DFT results

PBE+D3(BJ) gives a free-standing 2D crystal of ordered In0.5Ga0.5Se [No. 156] (3L) a cleavage energy Ecl of 0.30 J/m^2.

vdW-DF-C09 gives RuO2 [P42/mnm] a formation energy from the elements of -1.28 eV/atom. Experimentally, it has a formation enthalpy of -72.8 kcal/mol (298 K).

PET-OMAD-S (machine-learned potential) predicts that the Li1 Lu2 Pt1 (110) surface [No. 225] (film 9.6 angstroms in thickness) has a surface energy σ of 1.16 J/m^2.

GGA-PBE gives Ni3 O8 Si1 Ti1 Zn1 [No. 160] (remark: doubtful: it includes the strain energy of another functional's geometry) a Ni4TiSiO8–Zn4TiSiO8 mixing energy (F-43m endmembers as reference) of 0.030 meV atom⁻¹.

r2SCAN+D3(BJ) gives a neutral sulfur antisite on the tungsten site (SW) (site 3 of 3) in Nb1 S7 Se1 W3 [No. 156] (36-atom simulation cell) (remark: doubtful: the average over energy may be far from the value at the Fermi level itself, and can even change the other way) a N(E) within ~0.4 eV of EF of 0.252 states/eV per atom.

GGA-PBEsol gives NaLiCoAlO4 [Cm] (remark: doubtful) a calculated Eg of 1.12 eV.

DFT-LDA gives a boron-on-silicon substitution (BSi) (next to 1 Ge and 3 Sn) in ordered Sn0.5Ge0.25Si0.25 [No. 156] (1 of 8 replaced) (remark: doubtful) a substitution energy of 0.77 eV.

GGA-PBEsol predicts that ordered VAl0.5Ga0.5O3 [No. 146] has a maximum local spin moment of 1.458 μ_B and a VAlO3–VGaO3 mixing energy (R-3 endmembers as reference) of 2.832 meV atom⁻¹.

GGA-PBE gives AgCuAl2 [P-6m2] a N(E) within ~0.2 eV of EF of 0.251 states/eV per atom and an avg. Fermi velocity vF of 8.665 10⁵ m/s.

r2SCAN meta-GGA gives an arsenic-on-sulfur substitution (AsS) (site 4 of 5) in a sheet of Mo1 Nb2 S10 W2 (1 of 20 replaced) a workfunction of 6.02 eV.

GGA-PBE gives a neutral Al-on-Si antisite in SrAl2Si2 [P-3m1] (30-atom cell, from the pure elements) an E_form of 1.18 eV.

WC predicts that the (010) surface of TiMo [Cmmm] (6.9 Å film) has a workfunction of 4.74 eV.

r2SCAN meta-GGA gives B1 Fe1 Ni1 [No. 46] a net magnetic moment μ of 0.90 Bohr magnetons per atom.

DFT-LDA gives C1 Ge3 [No. 187] (remark: doubtful: it includes the strain energy of another functional's geometry) a formation energy from the elements of 0.60 eV/atom.

vdW-DF-C09 predicts that Mg substituting for Sc in Sc2InAl2N5 [R-3m] (16.7% Mg) has a calculated largest energy gap near the Fermi level of 1.527 eV and a calculated energy of the lowest unoccupied state relative to the highest occupied state of 0.000 eV.

MACE-MPA-0 (machine-learned potential) predicts that a neutral vacancy on the tin sublattice (v_Sn) in Sn1 Te4 V1 [No. 10] (24 atoms per supercell, pure elements as reference) (remark: doubtful: it includes the strain energy of another functional's geometry) has an E_form of 0.89 eV.

GGA-PBE predicts that the (010) surface of orthorhombic PtSi [Pnma] (9.0 Å film) has a N(E) within ~0.4 eV of EF of 0.363 states/eV per atom.

DFT-LDA gives the ordered Ga1.5Al1.5As1.5Sb0.5Bi (010) surface [No. 8] (film 19.2 angstroms in thickness) a valence band maximum below the vacuum level of 4.48 eV.

GGA-PBEsol gives an arsenic-on-tin substitution (AsSn) in ordered Si0.5Ge0.375Sn0.125 [No. 156] (1 of 4 replaced) a lattice parameter a of 3.966 Å, a c of 13.15 Å, a mean dopant-site bond length (CN = 4) of 2.496 Å and a ΔV/V (per-atom volumes) of -0.996 %.

PBE+D3(BJ) predicts that a neutral Se vacancy (site 1 of 2) in Ga2SeS [P3m1] (32-atom cell) has an average outward relaxation of the first-neighbor shell around the defect of -0.234 Å and a largest displacement of a host atom of 0.243 Å.

SevenNet-l3i5+D3(BJ) (machine-learned potential) predicts that a neutral vacancy on the indium sublattice (VIn) (site 2 of 3) in ordered In0.6Ga0.2Al0.2N [No. 160] (30 atoms per supercell, pure elements as reference) has an E_form of 6.33 eV.

GGA-PBEsol gives the In3 Ni2 (10-10) surface [No. 164] (film 3.8 angstroms in thickness) an average nearest-neighbour interatomic distance of 2.479 Å, a slab thickness d between the centres of the outermost atoms of 2.811 Å and a separation of the closest pair of atoms of 2.392 Å.

r2SCAN meta-GGA gives ordered Zr0.5Ti0.5O2 [No. 11] a separation of the closest pair of atoms of 1.790 Å.

GGA-PBEsol predicts that Rb2K2AlGa3H16 [Fmmm] has a mean atomic volume of 12.1 Å^3/atom.

GGA-PBEsol gives the (100) surface of Cr3B4 [Immm] (7.2 Å film) (remark: doubtful) a surface energy σ of 4.02 J/m^2.

MACE-MPA-0 (machine-learned potential) gives TiMoPt2Ni2 [Cm] a mean atomic volume of 14.0 Å^3/atom.

PBEsol+D3(BJ) gives P substituting for Si (site 3 of 3) in 6H-SiC [P63mc] (4.17% P) (remark: doubtful) a cell spin magnetic moment of 0.000 μ_B and a maximum local spin moment of 0.000 μ_B.

revPBE gives the ordered In0.5Al0.5P0.5As0.5 (11-20) surface [No. 160] (film 8.2 angstroms in thickness) a CBM depth below vacuum of 3.83 eV.

r2SCAN meta-GGA predicts that the (10-11) surface of W6Cr7 [R-3m] (12.4 Å film) (remark: doubtful) has a N(E) within ~0.2 eV of EF of 0.956 states/eV per atom.

DFT-LDA gives a free-standing 2D crystal of tetragonal SnO (4L) a calculated Eg of 0.34 eV. Experiment gives SnO (P4/nmm) an optical gap of 4.2 eV (nanostructure, 1 layer, electron energy-loss onset).

r2SCAN+D3(BJ) predicts that rutile SnO2 [P42/mnm] has a calculated Eg of 1.84 eV. Experimentally, it has a band gap of 3.6 eV (n-type).

GGA-PBE gives the (010) surface of Ni2GeSi [P21/m] (3.4 Å film) a N(E) within ~0.2 eV of EF of 0.634 states/eV per atom.